DFT results

ScTaNb2Mn2 [Imm2, no. 44], -3% biaxial strain in the (001) plane; DFT-PBE; DOS near EF (about ±0.2 eV): 0.698 states/eV per atom
AuSn2 [Fm-3m], on the lattice of AuGa2; DFT (LDA); DOS near EF (about ±0.2 eV): 0.476 states/eV per atom
B2 AuCd [Pm-3m]; AM05; DOS near EF (about ±0.2 eV): 0.246 states/eV per atom; mean Fermi velocity ⟨vF⟩: 15.06 10⁵ m/s
TiMoTe4 [P-6m2, no. 187]; DFT-PBEsol; DOS near EF (about ±0.2 eV): 0.341 states/eV per atom
CrRuCl6 [R3, no. 146]; DFT (LDA); DOS near EF (about ±0.2 eV): 0.808 states/eV per atom; near-EF spin polarization: 92.13 %; largest atomic spin magnetic moment: 2.551 Bohr magnetons
ordered CdSe0.5Te0.5 [P4/mmm, no. 123]; DFT-PBEsol; DOS near EF (about ±0.2 eV): 0.321 states/eV per atom; mean Fermi velocity ⟨vF⟩: 4.887 10⁵ m/s
ordered Ge0.2Sn0.8C [R3m, no. 160]; optB88-vdW; DOS near EF (about ±0.2 eV): 0.352 states/eV per atom
B2 LiPd; DFT-PBEsol; DOS near EF (about ±0.2 eV): 0.349 states/eV per atom; mean Fermi velocity ⟨vF⟩: 7.355 10⁵ m/s
Sr2GaMnO5F [Pmmm, no. 47]; DFT-PBE (remark: not the ground state; doubtful); DOS near EF (about ±0.2 eV): 0.096 states/eV per atom; near-EF spin polarization: 72.33 %
ScNbN2Br2 [P-6m2], on the lattice of ScNbN2I2; RPBE+SOC; DOS near EF (about ±0.2 eV): 0.772 states/eV per atom
TaNbVN3 [P-6, no. 174], +3% biaxial strain in the (11-20) plane, other dimensions held; DFT-PBE (remark: doubtful); DOS near EF (about ±0.2 eV): 0.212 states/eV per atom
CsCl-type MgAg; DFT-r2SCAN; DOS near EF (about ±0.2 eV): 0.276 states/eV per atom; mean Fermi velocity ⟨vF⟩: 13.34 10⁵ m/s
AuMnAs [P4/nmm, no. 129]; DFT-PBE (remark: not the ground state; doubtful); DOS near EF (about ±0.2 eV): 0.454 states/eV per atom
PdPt2 [Immm, no. 71], on the lattice of PdNi2; WC; DOS near EF (about ±0.2 eV): 1.274 states/eV per atom; mean Fermi velocity ⟨vF⟩: 4.504 10⁵ m/s
WC-type niobium nitride [P-6m2, no. 187], at 12 GPa; DFT-r2SCAN; DOS near EF (about ±0.2 eV): 0.088 states/eV per atom
2H-silver, +1.5% biaxial strain in the (11-20) plane; DFT (LDA); DOS near EF (about ±0.2 eV): 0.292 states/eV per atom; mean Fermi velocity ⟨vF⟩: 13.12 10⁵ m/s
GeScInSe4 [I-4m2, no. 119], -3% uniaxial strain along [001]; DFT-PBEsol; DOS near EF (about ±0.2 eV): 0.193 states/eV per atom; strain-induced change in total energy: 8.014 meV per atom; uniaxial stress (tension positive): -3.714 GPa
TiNbV2N4 [P3m1, no. 156], -4.5% biaxial strain in the (0001) plane, other dimensions held; WC; DOS near EF (about ±0.2 eV): 0.442 states/eV per atom
magnesium (Mg) [Im-3m, no. 229]; DFT-r2SCAN; DOS near EF (about ±0.2 eV): 0.398 states/eV per atom; mean Fermi velocity ⟨vF⟩: 11.28 10⁵ m/s
MgIn [P4/mmm, no. 123], +2% biaxial strain in the (110) plane, other dimensions held; DFT-PBE; DOS near EF (about ±0.2 eV): 0.434 states/eV per atom; mean Fermi velocity ⟨vF⟩: 12.37 10⁵ m/s; strain-induced change in total energy: 5.185 meV per atom; avg. in-plane stress (+ = tension): 1.720 GPa
HfSnS2Se2, sheet, +1.5% biaxial strain in its plane; DFT (LDA); DOS near EF (about ±0.2 eV): 0.191 states/eV per atom; strain-induced change in total energy: 4.371 meV per atom; mean in-plane 2D stress (positive = tensile): 1.172 N/m
RhPtPb4 [I422, no. 97]; vdW-DF-cx; DOS near EF (about ±0.2 eV): 0.567 states/eV per atom
AgAl3 [Cmmm], +1.6% uniaxial strain along [010], other dimensions held; DFT-PBEsol; DOS near EF (about ±0.2 eV): 0.354 states/eV per atom
TiNiAl2 [Fm-3m, no. 225]; DFT-r2SCAN; DOS near EF (about ±0.2 eV): 0.637 states/eV per atom; mean Fermi velocity ⟨vF⟩: 3.202 10⁵ m/s; near-EF spin polarization: 47.95 %; largest atomic spin magnetic moment: 1.187 Bohr magnetons
rock-salt indium nitride [Fm-3m, no. 225]; WC; DOS near EF (about ±0.2 eV): 0.021 states/eV per atom; Hill shear modulus: 104.9 GPa; Hill-averaged Young's modulus: 263.6 GPa; elastic stiffness constant C11: 288.7 GPa; elastic stiffness constant C12: 126.2 GPa; elastic stiffness constant C44: 124.4 GPa
PbNi2O3 [Cmmm, no. 65]; DFT-PBEsol; DOS near EF (about ±0.2 eV): 0.642 states/eV per atom; near-EF spin polarization: -31.70 %; largest atomic spin magnetic moment: 0.238 Bohr magnetons
MnFePt3Ni3 [Pmm2, no. 25]; revPBE; DOS near EF (about ±0.2 eV): 0.667 states/eV per atom; near-EF spin polarization: -24.64 %; largest atomic spin magnetic moment: 3.466 Bohr magnetons
SnGe [P63/mmc]; DFT-r2SCAN (remark: doubtful); DOS near EF (about ±0.2 eV): 0.446 states/eV per atom
Sc3TiO6 [P-62m, no. 189]; DFT-PBEsol; DOS near EF (about ±0.2 eV): 0.481 states/eV per atom; near-EF spin polarization: 52.64 %; largest atomic spin magnetic moment: 0.384 Bohr magnetons
ordered GaP0.5Sb0.5 [R3m, no. 160], -3% biaxial strain in the (0001) plane; DFT-r2SCAN; DOS near EF (about ±0.2 eV): 0.017 states/eV per atom; strain-induced change in total energy: 22.12 meV per atom; avg. in-plane stress (+ = tension): -4.985 GPa
NbMoS2Se2 [P-6m2, no. 187]; GFN1-xTB (tight binding); DOS near EF (about ±0.2 eV): 0.761 states/eV per atom; Hill shear modulus: 15.45 GPa; Hill-averaged Young's modulus: 41.86 GPa; elastic stiffness constant C11: 99.39 GPa; elastic stiffness constant C12: 39.81 GPa; elastic stiffness constant C13: 13.63 GPa
bcc cobalt; revPBE; DOS near EF (about ±0.2 eV): 1.510 states/eV per atom; mean Fermi velocity ⟨vF⟩: 3.206 10⁵ m/s; near-EF spin polarization: -80.74 %; largest atomic spin magnetic moment: 1.794 Bohr magnetons; vs experiment: Co (Im-3m): ordered moment = 1.7 μB (film, for Co)